Calculated properties

CHGNet 0.3.0 (machine-learned potential) predicts that Re3B [Cmcm] (biaxial ε_∥ = -2.25%, (001) plane) has a volume of 12.5 Å³/atom. In the lab, unstrained Re3B (Cmcm) shows a volume of 12.21 Å³/atom (diffraction). r2SCAN predicts that rutile TiO2 (biaxial ε_∥ = -2%, (001) plane) has a volume of 10.2 Å³/atom. When unstrained TiO2 (P42/mnm) is measured, the volume is 10.40 Å³/atom (diffraction). PBEsol gives NaRhGe3 [I4mm] a volume of 19.1 Å³/atom. PBE predicts that Ni3Pd2 [I4/mmm] has a volume of 12.8 Å³/atom. PBEsol predicts that CuAu-ordered Ga2AsSb [P-4m2] has a volume of 25.6 Å³/atom. PBEsol gives CoNi [R-3m] a volume of 10.4 Å³/atom. rigid-ion Morse (force field) predicts that Zr2MgO5 [Cmcm] (biaxial ε_∥ = +1.5%, (001) plane) has a volume of 14.1 Å³/atom. r2SCAN gives ordered Sn0.5Ge0.5 [Imm2] (under uniaxial strain of -1% in the [010] direction) a volume of 28.7 Å³/atom. r2SCAN gives Bi5Sb3 [R3m] (at 1.5 GPa) a volume of 33.4 Å³/atom. LDA gives hexagonal ReB2 [P63/mmc] (at 8 GPa) a volume of 8.6 Å³/atom. Experiment gives ReB2 (P63/mmc) at ambient pressure a volume of 9.08 Å³/atom (diffraction). r2SCAN gives CoPtNi [I4mm] a volume of 12.4 Å³/atom. PBE+U gives Mo2VCsO8 [P-3m1] (under 8 GPa) a volume of 16.2 Å³/atom. In the lab, Mo2VCsO8 (P-3m1) at ambient pressure shows a volume of 18.45 Å³/atom (diffraction).